Experimentally, BiMnO3 (monoclinic distorted perovskite, C2/c) has a saturation moment per atom of 0.784 μB (magnetization). AM05 gives bismuth manganite (BiMnO$_{3}$) [R3m, rhombohedral] a magnetic moment per atom of 0.80 μ_B/atom.

GFN1-xTB (tight binding) gives Al$_{2}$PAs [R3m, rhombohedral] (+1.5% uniaxial deformation along [11$\bar{2}$0], cell otherwise fixed) a lowest optical-branch frequency at the BZ center (negative for an imaginary mode) of 67.77 cm⁻¹.

In the lab, unstrained HfO2 (P21/c) shows a band gap of 5.9 eV. DFT-LDA gives hafnium oxide (HfO$_{2}$) [Fm$\bar{3}$m, cubic] (constrained to the CeO$_{2}$ lattice) a computed band-gap energy of 3.14 eV.

MACE-MPA-0 (machine-learned potential) gives TiNbCSi [R3m, rhombohedral] a K$_{0}$ of 163 GPa.

PET-OMAD-S+D3(BJ) (machine-learned potential) predicts that 2H-copper gallium oxide ((0001) biaxial strain, ε = +2%) has a lowest optical-branch frequency at the BZ center (negative for an imaginary mode) of 43.41 cm⁻¹.

TASK gives Hg2CdSTe2 [Imm2] a m$_{e}$* of 0.05 m0.

Experiment gives PtCo (P4/mmm) a volume of 13.34 Å³/atom (diffraction). EAM (force field) predicts that L11 PtCo has a volume per atom of 12.9 Å³/atom.

r²SCAN+D4 gives cesium calcium hydride (CsCaH$_{3}$) [Pm$\bar{3}$m, cubic] (+2% biaxial strain parallel to (111), zero out-of-plane strain) a lowest optical-branch frequency at the BZ center (negative for an imaginary mode) of 109.0 cm⁻¹, an average high-frequency dielectric constant of 3.181, a long-wavelength refractive index n$_{∞}$ averaged over polarisation directions of 1.784 and a refractive index difference n$_{e}$ − n$_{o}$ of 0.000.

DFT-LDA predicts that 4H-germanium carbide [P6$_{3}$mc, hexagonal] ((0001) biaxial strain, ε = -1%) has a computed band-gap energy of 2.33 eV.

rev-vdW-DF2 gives Tl$_{2}$GeCl$_{3}$I$_{3}$ [R3m, rhombohedral] ((0001) biaxial strain, ε = -1.5%) a computed band-gap energy of 0.00 eV.

r²SCAN+D3(BJ) predicts that AlB$_{7}$N$_{8}$ [Cm, monoclinic] has a m$_{e}$* of 1.47 m0.

MEAM (force field) predicts that 15R-silicon carbide ((0001) biaxial strain, ε = +1%) has a total energy per atom referenced to zero strain of 3.843 meV per atom and an average in-plane normal stress (+ tensile, − compressive) of 5.879 GPa.

PBE+D3(BJ) predicts that Sn$_{4}$S$_{7}$Se [Pm, monoclinic] (uniaxial [100] strain of -3%) has a maximum distance from Sn to its first-shell neighbors of 2.692 Å and an average transverse strain of 0.837 %.

PET-MAD-S 1.6 (machine-learned potential) gives YAl3N4 [Pm-3m] a heat of formation of -1.15 eV atom⁻¹.

DFT (r2SCAN) predicts that HfTi$_{5}$Si$_{6}$ [Pmmm, orthorhombic] (at a pressure of 5 GPa) has a N(E) within ~0.4 eV of E$_{F}$ of 0.512 states/eV per atom.

Measurements on PbZrO3 (Pbam) find a volume of 14.27 Å³/atom (100 K, diffraction). DFT (PBEsol) predicts that cubic PbZrO3 [Pm-3m] has a volume per atom of 14.1 Å³/atom.

DFT (PBEsol) predicts that In$_{4}$PAs$_{2}$Sb [Pmm2, orthorhombic] ((001) biaxial strain, ε = +2.4%) has a volume per atom of 29.5 Å³/atom.

DFT (PBEsol) predicts that CoAgCu [P3m1, trigonal] (-4.5% biaxial strain parallel to (0001), zero out-of-plane strain) has a computed band-gap energy of 0.00 eV.

Measurements on unstrained Sr2FeTaO6 (P21/c) find a volume of 12.57 Å³/atom (diffraction). DFT (PBEsol) predicts that Sr$_{2}$FeTaO$_{6}$ [P4/mmm, tetragonal] (uniaxial [100] strain of +1%) has a volume per atom of 12.4 Å³/atom.

DFT (PBEsol) gives fcc tin a C$_{44}$ of 18.67 GPa.

DFT-LDA gives MgLa$_{2}$S$_{4}$ [Fd$\bar{3}$m, cubic] (at a pressure of 3 GPa) a volume per atom of 26.0 Å³/atom.

DFT (PBEsol) gives Li$_{2}$CrSe$_{2}$ [P$\bar{4}$m2, tetragonal] a lowest optical-branch frequency at the BZ center (negative for an imaginary mode) of 98.06 cm⁻¹.

PET-MAD-S 1.6 (machine-learned potential) predicts that CuIn$_{2}$SbS$_{2}$ [I$\bar{4}$m2, tetragonal] has a VRH shear modulus G of 20.67 GPa, a VRH Young's modulus of 55.34 GPa, a C$_{11}$ of 97.97 GPa, a C$_{12}$ of 33.84 GPa, a C$_{13}$ of 47.72 GPa and a C$_{33}$ of 65.21 GPa.

DFT (PBEsol) predicts that Sr5Bi3 [P63/mcm] (+2.25% uniaxial strain along [1-100]) has a volume per atom of 37.7 Å³/atom.